Calculated properties

compound	space group	case	method	remark	result	measured
Pb2Sn3HgTe6	Cm	-	DFT-PBEsol	-	minimum optical phonon frequency ω_min at the Γ point (imaginary modes negative) 20.94 cm-1	-
BaRhAu2	R-3m	-	DFT-r2SCAN	-	density of states N(E) averaged over approximately EF ± 0.2 eV 0.587 states/eV per atom; average Fermi velocity 4.923 10⁵ m/s; direction-averaged Drude plasma frequency 4.070 eV; Drude ħω_p (ab-plane component) 4.748 eV; Drude plasma frequency for light polarized along c 2.149 eV; directionally averaged resistivity–mean free path product 15.68 10⁻¹⁶ Ω m²	-
ordered WS0.75Se1.25	P3m1	-1.2% (0001) biaxial strain	rVV10	without LO-TO splitting	highest Γ-point phonon frequency 399 cm-1	-
HgMoO4	C2/c	+1.6% uniaxial strain along [100]	DFT-PBEsol	-	mean atomic volume 13.6 Å³/atom	unstrained HgMoO4 (C2/c): volume = 13.58 Å³/atom (diffraction)